First-principles data

PET-OMAD-S+D3(BJ) (machine-learned potential) run on PdPtSe2S2, two-dimensional (2D) nanosheet finished: minimum optical phonon frequency ω_min at the Γ point (imaginary modes negative) = 94.81 cm^-1
PBE run on CoCu in P3m1, No. 156, +0.5% biaxial strain in the (0001) plane finished: net spin moment = 0.80 μB/atom
MACE-MPA-0 (machine-learned potential) run on ordered CaHf0.5Zr0.5O3 in Fm-3m, No. 225 (remark: without LO-TO splitting) finished: highest Γ-point phonon frequency = 863 cm^-1
r2SCAN run on InS in Pnnm, No. 58, started as P21/c finished: ΔE relative to Pnnm = 0.00 meV/atom
LDA run on ordered Sn0.25Si0.75O2 in Cmmm, No. 65, Cmmm order finished: calculated E_g = 3.02 eV
RPBE run on rock-salt ZrN in Fm-3m, +1.5% biaxial strain in the (001) plane finished: minimum optical phonon frequency ω_min at the Γ point (imaginary modes negative) = 423.3 cm^-1
MACE-MPA-0 (machine-learned potential) run on MgSiO3 in Cm, No. 8, at 2.5 GPa finished: mean atomic volume = 9.9 Å3/atom [expt.: MgSiO3 (Pbca) at ambient pressure: volume 10.40 Å³/atom (diffraction)]
mBJ run on ordered Ge0.5Sn0.5O in P2_1/m, No. 11 finished: calculated E_g = 0.91 eV
PBE run on RuNiAl4 in R-3m, on the lattice of RuNiSi4 finished: avg. NN distance r_NN = 2.379 Å, average distance from the Al site to its 10 nearest neighbors = 2.635 Å
PBEsol run on ZnBi2GeO6 in R3, No. 146 finished: m_e* = 0.71 m_e
r2SCAN run on Cr2ZrCN2 in I4mm, -2.4% biaxial strain in the (001) plane finished: density of electronic states g(E) within roughly 0.2 eV on either side of the Fermi level = 0.413 states/eV per atom, spin polarization around the Fermi energy = 63.56 %, max. atomic spin moment m_s = 2.812 μ_B, E(ε) − E(0) = 23.61 meV/atom, average in-plane stress (tensile positive) = -15.79 GPa
PBEsol run on Pt6AgIn in P4/mmm, No. 123, +1% biaxial strain in the (110) plane finished: density of electronic states g(E) within roughly 0.2 eV on either side of the Fermi level = 0.893 states/eV per atom, E(ε) − E(0) = 2.911 meV/atom, average in-plane stress (tensile positive) = 3.092 GPa